Within PBE+D3(BJ), copper gallium oxide (CuGaO2) in P3m1, no. 156 is found to have an a-axis lattice constant of 3.212 Å, a cell parameter along the c axis of 15.75 Å, a ρ_calc of 5.850 g cm⁻³, a mean nearest-neighbor separation of 1.923 Å and a shortest Cu–X distance (X any atom) of 1.855 Å. Experiment gives CuGaO2 (R-3m) a density of 6.034 g/cm³ (X-ray). Within SevenNet-0 (machine-learned potential), Zr2Fe3Ge in P6_3/mmc, no. 194 (ε_[0001] = +1%, uniaxial) is found to have a strain energy per atom of 0.736 meV per atom and a uniaxial normal stress (compression negative) of 1.567 GPa. Within DFT (PBEsol), ZrTi3Nb2N6 in P4/mmm (+3% uniaxial strain along [100]) is found to have a computed band gap of 0.0 eV. Within DFT (PBEsol), Ba2ZrNbO6 in Fm-3m, no. 225 is found to have a ΔHf of -3.2 eV atom⁻¹. Al3B5N8 in Pmm2, no. 25 was studied in DFT (LDA) (remark: doubtful: it includes the strain energy of another functional's geometry), where its ΔHf equals -1.2 eV atom⁻¹. Within DFT (r2SCAN), cadmium(II) chloride (CdCl2) in P4_2/mnm, no. 136 is found to have a ρ_calc of 3.985 g cm⁻³, a mean nearest-neighbor separation of 2.622 Å, an a-axis lattice constant of 6.229 Å, a cell parameter along the c axis of 3.938 Å and an average distance from the Cd site to its 6 nearest neighbors of 2.639 Å. Experimentally, CdCl2 (R-3m) has a density of 4.08 g/cm³. Within DFT (PBEsol), ordered Ga0.5Al0.5Bi in P3m1, no. 156 is found to have a cell volume per atom of 32 Å³ per atom. Within DFT (PBE), Pb6S3SeTe2 in C2/m, no. 12 (-0.5% (100) biaxial strain) is found to have a cell volume per atom of 30 Å³ per atom. Within DFT (LDA), Cs2LiGaH4F2 in C2/m, no. 12 (ε_[001] = +1%, uniaxial) is found to have an electron effective mass of 0.55 m0. copper peroxide (CuO2) in Fd-3m, no. 227 was studied in DFT (LDA), where its electronic DOS in a window of about ±0.4 eV centered on the Fermi energy equals 1.103 states/eV per atom and its highest spin moment of any atom equals 0.000 μB. Within PET-OMat-S (machine-learned potential), Nb3VWC5 in R3m, no. 160 is found to have a Hill shear modulus of 163.2 GPa, a Hill Young's modulus EH of 413.4 GPa, an elastic constant C11 of 500.6 GPa, an elastic constant C12 of 178.5 GPa, an elastic constant C13 of 207.2 GPa and an elastic constant C33 of 473.8 GPa. MoReS2Te2 in P3m1, no. 156 (ε_[0001] = -0.8%, uniaxial) was studied in PBE+D3(BJ), where its mean transverse strain ε_trans equals 0.108 %. Within DFT (PBEsol), Mg2Sn2GeO8 in C2/m, no. 12 is found to have a directionally averaged hole effective mass (harmonic mean) of 6.740 m0. BaSrHf2O6 in P4/mmm was studied in DFT (PBEsol) (remark: doubtful), where its mean nearest-neighbor separation equals 2.234 Å and its average distance from the Hf site to its 6 nearest neighbors equals 2.071 Å. Within MACE-MPA-0 (machine-learned potential), ErNbS4 in I-4m2, no. 119 is found to have a ΔHf of -1.2 eV atom⁻¹. Within PBEsol+SOC, NaCl-type strontium telluride ((001) biaxial strain, ε∥ = +1.6%, ε⊥ = 0) (remark: doubtful) is found to have an electron effective mass of 0.35 m0. Within DFT (LDA), a 2D form of germanium diiodide (GeI2) is found to have a directionally averaged hole effective mass (harmonic mean) of 0.695 m0. Within SevenNet-0 (machine-learned potential), BaCaHf2O6 in I-42m is found to have a softest optical mode frequency at q = 0 (negative if unstable) of -96.50 1/cm. Within DFT (PBEsol), ordered Co2Hf0.5Zr0.5Si2 in C2/m, no. 12 (-1% (010) biaxial strain) is found to have a cell volume per atom of 13 Å³ per atom. Y4Co4CuP8 in Amm2 was studied in DFT (PBE), where its a-axis lattice constant equals 5.370 Å, its b-axis length equals 5.368 Å and its cell parameter along the c axis equals 18.73 Å. PtAgCuAl in F-43m, no. 216 was studied in EAM (force field), where its cell volume per atom equals 15 Å³ per atom. Within DFT (LDA), InAlO3 in R3c, no. 161 (ε = +1.5% along [1-100], all other strain components zero) is found to have an electron effective mass of 0.28 m0. Within DFT (r2SCAN), BaTi2SnS6 in P4/mmm, no. 123 (2 GPa) (remark: doubtful) is found to have an electronic DOS in a window of about ±0.2 eV centered on the Fermi energy of 0.188 states/eV per atom. Within DFT (PBE), Cs2Zn3N2O in P6/mmm is found to have a ΔHf of 0.0 eV atom⁻¹. Ba2Si in Pnma was studied in revPBE+D3(BJ) (remark: doubtful: it includes the strain energy of another functional's geometry), where its ΔHf equals -0.3 eV atom⁻¹. Experimentally, Ba2Si (Pnma) has a formation enthalpy of -107 kJ/mol (powder, Knudsen effusion vapour pressures). ordered YIn0.5Ga0.5O3 in R3, no. 146 (strained +4.5% in shear between [1-100] and [0001]) was studied in DFT (PBEsol), where its mean nearest-neighbor separation equals 2.071 Å, its min. Y–1NN distance equals 2.157 Å and its maximum distance from Y to its first-shell neighbors equals 2.397 Å. Within CHGNet 0.3.0 (machine-learned potential), CaPbTi2O6 in Pmm2, no. 25 (ε_[010] = -2.25%, uniaxial) is found to have a strain energy per atom of 1.778 meV per atom and a uniaxial normal stress (compression negative) of -1.785 GPa. Within PBE0, halite (table salt) is found to have a computed minimum direct energy gap of 7.213 eV. In the lab, it shows a band gap of 8.97 eV. SrMg in Pm-3m, no. 221 was studied in PBE+D3(BJ) (remark: without LO-TO splitting), where its highest-frequency Γ mode without LO–TO splitting equals 176 1/cm. A 2D form of As2SeTe2 (keeping the Sb2SeTe2 lattice) was studied in PET-OMat-S (machine-learned potential), where its softest optical mode frequency at q = 0 (negative if unstable) equals -61.04 1/cm. In5GaAs2P4 in P1, no. 1 (ε_[010] = -3%, uniaxial) was studied in HSE06@PBE, where its computed band gap equals 1.1 eV. Within PET-OMat-S (machine-learned potential), Ti3Hf2Nb3Si8 in Pmm2, no. 25 is found to have a ΔHf of -0.4 eV atom⁻¹.